Calculated properties

PbVO3Cl [Pnma], (001) surface, 3.6 Å film by r2SCAN -> electron affinity 4.83 eV
(11-20)-oriented ZnO surface [R3m], 6.4 Å film by PBEsol -> electron affinity 4.66 eV; vs observed: ZnO (P63mc): electron affinity = 4.38 eV ((11-20) face)
Sb4S2SeTe3 [Cm], two-dimensional structure, 2 layers by rVV10 (remark: doubtful) -> electron affinity 5.88 eV
(110)-oriented ordered Hf0.5Ti0.5Te2 surface [Imma], 11.0 Å film by HSE06 -> electron affinity 5.02 eV
CBiO3, two-dimensional structure by PBEsol -> electron affinity 3.11 eV
(110)-oriented zinc-blende CuI surface, 6.3 Å film by r2SCAN -> electron affinity 3.80 eV; vs observed: CuI (F-43m): electron affinity = 3 eV
Cs2CrF6, (110) film, about 13 Å thick, with H for the outermost F by r2SCAN (remark: doubtful: the smearing may have much effect on the result) -> electron affinity 5.59 eV
Be2SnSiP4 [I-4], (100) surface, 5.2 Å film by r²SCAN+rVV10 -> electron affinity 4.66 eV